Computed values

compound & symmetry & case & theory & remark & result & experimental value \\
\hline
Ga$_4$AlAs$_3$Sb$_2$ & R3m & +2.4% equibiaxial strain in (10$\bar{1}$0), other strain components zero & r2SCAN & - & E$_{strained}$ − E$_{unstrained}$ 13.08 meV/atom; average in-plane stress (tensile positive) 3.284 GPa & - \\
Ca$_2$La$_2$Zn intermetallic & Cmcm & - & SevenNet-0 (machine-learned potential) & - & heat of formation -0.07 eV/atom & - \\
BeMgSi2P4 & I-4 & - & PET-MAD-S 1.6 (machine-learned potential) & - & atomic volume 18.9 Å³/atom & - \\
magnesium cadmium zinc selenide Mg$_2$CdZn$_2$Se$_5$ & I$\bar{4}$m2 & - & HISS & - & θ$_D$ from the mean sound velocity 251.1 K & - \\
nickel cobalt oxide NiCoO$_2$ & R$\bar{3}$m & biaxially strained by +3.6% in the (0001) plane & HSE06 & - & lowest zone-center optical phonon frequency (negative if imaginary) 201.2 cm-1 & - \\
GeSi$_4$ & Imm2 & - & PET-OMat-S (machine-learned potential) & - & Tr(κ$_L$)/3 at room temperature 51.37 W m-1 K-1; κ$_l$,avg (300 K, no isotope scattering) 55.78 W m-1 K-1 & Si0.8Ge0.2 (alloy, Fd-3m): thermal conductivity 9 W/(m K) (298 K, bulk alloy, approximate) \\
yttrium silver aluminum silicide Y$_3$AgAl$_3$Si$_2$ & P$\bar{6}$2m & - & PBEsol & - & lowest zone-center optical phonon frequency (negative if imaginary) 104.5 cm-1; phonon-induced electrical resistivity parallel to the basal plane at room temperature 46.23 μΩ cm; c-axis electron-phonon resistivity at room temperature 84.82 μΩ cm; λ 0.527; mean free path of electrons at room temperature 4.308 nm & - \\
copper aluminum tin telluride CuAlSnTe$_4$ & I$\bar{4}$ & - & GW (G0W0 from HSE06) & - & calculated band gap 1.19 eV & - \\
In2Al3PAs4 & I-4m2 & +3.6% shear strain between [001] and [100] & LDA & - & E$_{strained}$ − E$_{unstrained}$ 4.542 meV/atom; shear stress component 1.700 GPa & - \\
barium zinc oxide BaZnO$_2$ & Cmcm & - & TPSS & - & calculated band gap 2.33 eV & - \\
TiSi$_3$C$_4$ & P3m1 & pressure: 7.5 GPa & WC & - & calculated band gap 0.99 eV & - \\
AgHg2BSe2S2 & Pmn21 & - & PBEsol & - & speed of sound (longitudinal, polycrystalline) 3.635 km/s; polycrystalline shear wave velocity 1.722 km/s; θ$_D$ from the mean sound velocity 206.6 K & - \\
AlGa$_3$SbAs$_3$ & Pm & - & B1WC & - & calculated band gap 0.96 eV & - \\
Ta$_2$W$_3$Ti$_4$ intermetallic & P$\bar{3}$m1 & - & HSE06 & doubtful & electronic density of states near the Fermi level (within about 0.2 eV) 1.220 states/eV per atom & - \\
Ta3Au & Cmmm & - & revTPSS & - & atomic volume 17.4 Å³/atom & Ta3Au (Pm-3n): volume 17.78 Å³/atom (diffraction) \\
HfNb$_5$Pd$_2$ intermetallic & Immm & biaxially strained by +1% in the (100) plane & r2SCAN & - & lowest zone-center optical phonon frequency (negative if imaginary) 56.69 cm-1 & - \\
Mo3Ag & Immm & - & r2SCAN & - & atomic volume 16.0 Å³/atom & - \\
Sn4GeTe5 & I4 & - & r2SCAN & - & atomic volume 31.7 Å³/atom & - \\
InGa$_5$B$_2$Sb$_8$ & R3m & -3% strain applied along the [11$\bar{2}$0] axis & HISS & - & atomic volume 25.8 Å³/atom & - \\
W2RuPt & I4/mmm & - & r2SCAN & - & phonon-induced electrical resistivity parallel to the basal plane at room temperature 9.308 μΩ cm; c-axis electron-phonon resistivity at room temperature 12.15 μΩ cm; λ 0.400; mean free path of electrons at room temperature 10.94 nm & - \\
Mg$_2$SiO$_4$ & P$\bar{3}$m1 & - & HSE06+BSE & - & RI at 589 nm (incl. excitons) 1.710 & Mg2SiO4 (olivine): refractive index 1.651 (at 589 nm, mean index) \\
cadmium beryllium selenide CdBeSe$_2$ & I$\bar{4}$2d & - & PBEsol & - & elastic constant C$_{13}$ 51.34 GPa; elastic constant C$_{33}$ 79.82 GPa; elastic constant C$_{44}$ 38.41 GPa; Poisson's ratio (Hill) 0.303; speed of sound (longitudinal, polycrystalline) 4.402 km/s; polycrystalline shear wave velocity 2.340 km/s & - \\
MgY$_2$SiO$_6$ & I4/m & with the lattice vectors of MgLa$_2$SiO$_6$ & HSE06 & - & ⟨d$_{NN}$⟩ 1.942 Å; average distance from the Y site to its 12 nearest neighbors 2.705 Å & - \\
gold copper indium telluride AuCuIn$_2$Te$_4$ & I$\bar{4}$ & - & r2SCAN & - & unit-cell parameter a 6.329 Å; c-axis lattice parameter 12.69 Å; crystallographic density D$_x$ 6.535 g cm⁻³; ⟨d$_{NN}$⟩ 2.666 Å & - \\
Ti$_2$Al intermetallic & Immm & - & LDA & doubtful: it includes the strain energy of another functional's geometry & heat of formation -0.30 eV/atom & - \\
scandium vanadium zinc nitride Sc$_2$VZnN & P4/mmm & - & N12 & - & magnetic moment 0.22 μ_B/atom & - \\
iron cobalt boride Fe$_3$CoB$_2$ & Fmm2 & - & HISS & - & magnetic moment 1.72 μ_B/atom & - \\
Mg2Pb4S5Se & Pmm2 & - & BEEF-vdW & - & atomic volume 25.2 Å³/atom & - \\
calcium bismuth niobium oxide Ca$_2$BiNbO$_6$ & C2/m & - & r2SCAN & - & atomic volume 14.0 Å³/atom & - \\
MgVI$_3$Br & C2/m & - & HSE06+D3(BJ) & - & calculated band gap 3.52 eV & - \\
Co$_2$FePd$_5$ intermetallic & I4/mmm & - & BEEF-vdW & - & atomic volume 14.3 Å³/atom & - \\
LaAgAs & P63/mmc & - & LDA & - & heat of formation -0.84 eV/atom & - \\